Within DFT (LDA), HgTe (P3221) (at 0.5 GPa) is found to have a calculated energy band gap of 0.50 eV. As measured, HgTe (F-43m) at ambient pressure has a band gap of 0 eV (a semimetal, at an unstated temperature).

Within DFT-PBEsol, tetragonal ScHf2TaO8 (No. 82) (+1% isotropic strain within the (001) plane) is found to have an average volume per atom of 10.9 Å³/atom.

Within r2SCAN+D3(BJ), monoclinic ordered WNbS3.5Se0.5 (No. 6) is found to have an average volume per atom of 19.0 Å³/atom.

Within DFT-PBEsol, orthorhombic ordered Cd0.5Zn0.5W2O5 (No. 38) is found to have an average volume per atom of 13.7 Å³/atom.

half-Heusler MnPtSb was studied in DFT-PBE, where its calculated energy band gap equals 0.00 eV.

Within EAM (force field), trigonal CoCuAl (No. 156) (remark: doubtful: it relaxed to a cell whose proportions differ from the given one's by over 8%) is found to have an elastic tensor component C44 of 25.55 GPa, a Poisson's ratio (Hill) of 0.338, a longitudinal wave velocity of the polycrystalline aggregate of 4.413 km/s, a polycrystalline transverse sound velocity of 2.186 km/s and a Debye temperature derived from elastic moduli of 309.8 K.

CaMnGe2O7 (Ama2) was studied in PBE+U, where its a equals 7.294 Å, its b equals 15.54 Å and its lattice constant c equals 5.408 Å.

monoclinic ordered Sc0.4In0.2Al0.4N (No. 12) was studied in revPBE (remark: doubtful: it includes the strain energy of another functional's geometry), where its formation enthalpy equals -0.91 eV atom⁻¹.

Within PET-OMat-S (machine-learned potential), trigonal Sn3Si3CGe5 (No. 156) is found to have a formation enthalpy of 0.26 eV atom⁻¹.

orthorhombic ZrTaSi2 (No. 25) was studied in revPBE (remark: doubtful: it includes the strain energy of another functional's geometry), where its formation enthalpy equals -0.36 eV atom⁻¹.

Within DFT-HSE06, InAlAsSb (Pmm2) (-0.5% biaxial strain in the (001) plane) is found to have a calculated energy band gap of 0.59 eV.

CuSn3 (P63/mmc) (on the lattice of CuIn3) was studied in r2SCAN+D3(BJ) (remark: doubtful), where its electronic density of states near the Fermi level (within about 0.2 eV) equals 0.499 states/eV per atom.